DFT results

Compound, Space group, Case, Theory, Remark, Result, experiment
As4S3, R-3m, -, r²SCAN+D4, -, density 4.32 g/cm³; energy above competing phases 95 meV/atom, "As4S3 (dimorphite (II), Pnma): density = 3.6 g/cm³ (synthetic)"
InGeTe2, "R-3m, #166", -, r²SCAN, -, density 6.48 g/cm³; energy above competing phases 124 meV/atom; cohesive energy 2.89 eV/atom; states at Fermi level 0.39 per eV per atom, -
AcLa3O4Cl4, "Pmm2, #25", -, "an estimate of Ce³⁺'s light (PBEsol ΔSCF and a learned potential's force constants, scaled to measurement)", -, estimated energy of Ce³⁺'s 5d-4f emission 3.44 eV, -
In2Ti5Sb, "I4/mcm, #140", "(110) face, slab: large", RPBE, -, adsorption energy of H by RPBE -0.82 eV; adsorption energy of OH by RPBE -1.685 eV; adsorption energy of H less that of OH by RPBE 0.87 eV, -
SnCaGeO5, "C2/c, #15", -, an optimally tuned hybrid with spin-orbit coupling, -, calculated band gap 5.56 eV, -
Ti2AlCa3Si3O14F, "P-1, #2", -, r²SCAN, -, calculated band gap 3.58 eV, -
KCuO, I4/mmm, -, HSE06, -, calculated least direct gap 2.87 eV; density 3.27 g/cm³; energy above competing phases -62 meV/atom, "KCuO (KAgO type, I-4m2): density = 3.27 g/cm³ (directly measured density)"
Sb4BO16P3, "Cm, #8", -, vdW-DF-cx, -, density 4.80 g/cm³; energy above competing phases 130 meV/atom, -
AlGa4Co, "I4/mcm, #140", "(211) face, NM calculation", r²SCAN, -, work function 4.32 eV, -
Cu2ZnSnSe2S2, Fmm2, -, r²SCAN, -, density 5.18 g/cm³; energy above competing phases 22 meV/atom; cohesive energy 3.44 eV/atom, -
Mg2CdTeSe2, Cc, -, r²SCAN+rVV10, -, density 4.28 g/cm³; energy above competing phases 63 meV/atom; cohesive energy 3.24 eV/atom, -
Ti6N5, "C2/m, #12", -, r²SCAN, -, adsorption energy of H by r2SCAN -0.67 eV, -
W2Rb2O7, "P2_1/c, #14", -, HSE06, -, magnetic moment 0.00 μB/atom, -
CaTeO4, P2/c, "ion: Cu, by: interstitial, directions: 1", "a search for hops corrected in HSE06 (with a learned potential, which alone relaxed some or all structures)", here with no correction for the supercell's size, "migration barrier for interstitial Cu along the easiest path, by HSE06 0.227 eV", -
ErAgTe2, P-421m, -, r²SCAN+rVV10, -, density 7.71 g/cm³; energy above competing phases 0 meV/atom, "density = 7.6 g/cm³ (tetragonal, AgGdTe2 type, single crystal, X-ray)"
In4As3P, I-42m, -, r²SCAN+rVV10, -, magnetic moment 0.00 μB/atom, -
Cd4TeSe2S, "I-42m, #121", (102) face, r²SCAN+rVV10, -, surface energy 0.46 J/m2, -
CdMgSi2As4, "I-4, #82", Na substituting for Cd, "r²SCAN, against HSE06's band edges", -, "defect's donor level, below the conduction-band bottom 1.78 eV; defect's acceptor level, above the valence-band top 0.24 eV; defect's deepest level, from the nearer band edge 0.24 eV", -
Zr3Hf6N, "P6_3/mcm, #193", (10-10) face, r²SCAN, -, surface energy 1.91 J/m2, -
perovskite HfSrS3, -, -, r²SCAN, -, "density-of-states mass of the electrons 1.03 mₑ; density-of-states mass of the holes 0.81 mₑ; electrons' least distance to the next band, among the states near their edge 0.00 eV; electron mass in the lightest direction 0.35 mₑ; electron mass in the heaviest direction 0.58 mₑ; distance from the electrons' edge to the other spin's 0.00 eV", -
FePrSi2, "Cmcm, #63", -, r²SCAN, -, bulk modulus 102 GPa, -
Ca5Ge3O11, "P-1, #2", Pb substituting for Ge, "the study of a defect (r²SCAN, against HSE06's band edges, with one trapped carrier's self-interaction removed)", -, "defect's formation energy in mid-gap, under the growth that favours it 1.28 eV", -
Ge4TeSe3, "Pmn2_1, #31", Ge-on-Te antisite defect, "r²SCAN+rVV10, against HSE06's band edges", -, "defect's acceptor level, above the valence-band top 0.16 eV; defect's deepest level, from the nearer band edge 0.19 eV", -
PbCa3Se4, "R-3m, #166", -, "an estimate of Ce³⁺'s light (r²SCAN+U ΔSCF and a learned potential's force constants, scaled to measurement)", -, estimated energy of Ce³⁺'s 5d-4f emission 2.55 eV, -